Calculated properties

Within r²SCAN, YCo4In (space group F-43m) is found to have a volume of 14.8 Å³/atom.

Tl3BrCl2 (space group P-3m1, trigonal) was studied in HSE, where its calculated least direct gap equals 2.61 eV.

Within r2SCAN+U, AlV2F9 (space group P-3m1) is found to have a volume of 13.5 Å³/atom.

TmCrO4 (space group I41/amd, tetragonal) was studied in r2SCAN+U (remark: 4f moments left out), where its net magnetic moment equals 0.17 μB/atom.

Within HSE, ordered Ba0.5Sr0.5ZrO3 (space group Cmcm, orthorhombic) is found to have a calculated band gap of 4.94 eV.

CaNi2Si3 (space group P4mm, tetragonal) was studied in r²SCAN, where its formation energy equals -0.51 eV/atom.

V2IrB2 (space group Pnnm, orthorhombic) was studied in r²SCAN, where its density equals 10.37 g/cm³, its energy above competing phases equals 48 meV/atom, its cohesive energy equals 6.52 eV/atom and its states at Fermi level equals 0.50 per eV per atom.

LuSF (space group R-3m, rhombohedral) was studied in GGA-PBE, where its density equals 6.66 g/cm³, its energy above competing phases equals 29 meV/atom and its cohesive energy equals 5.68 eV/atom. When LuSF (hexagonal β, P63/mmc) is measured, the density is 6.73 g/cm³ (X-ray density).

Within GGA-PBE, chalcostibite CuSbS2 (without spin polarization) is found to have a volume of 21.3 Å³/atom. When CuSbS2 (Pnma) is measured, the volume is 20.70 Å³/atom (diffraction).

Within GGA-PBEsol, orthorhombic TiNiSi (space group Pnma, orthorhombic) is found to have a mean linear thermal expansion at 300 K in the full quasi-harmonic approximation by PBEsol of 8.6 10⁻⁶/K and a share of the positive part of the expansion at 300 K that modes with a negative Grüneisen parameter cancel, by PBEsol of 0.0 %.

Within r2SCAN+U, Li3Co5O10 (space group C2/m, monoclinic) is found to have a density of 4.90 g/cm³ and an energy above competing phases of 38 meV/atom.

K2TiS3 (space group Cmcm, orthorhombic) was studied in r2SCAN+rVV10, where its net magnetic moment equals 0.00 μB/atom.

Within r2SCAN+U, tetragonal SrHfO3 (space group I4/mcm, tetragonal) is found to have a volume of 13.7 Å³/atom.

Na3Mg3As2P (space group P4/nmm, tetragonal) was studied in r²SCAN, where its net magnetic moment equals 0.00 μB/atom.

Mn5Co3As2 (space group P42/mmc) was studied in r²SCAN, where its density equals 7.52 g/cm³, its cohesive energy equals 3.82 eV/atom and its states at Fermi level equals 0.46 per eV per atom.

Within r2SCAN+rVV10, CuCrZrSe4 (space group Imma) is found to have a density of 5.74 g/cm³, an energy above competing phases of 11 meV/atom, a cohesive energy of 4.54 eV/atom and a states at Fermi level of 0.01 per eV per atom.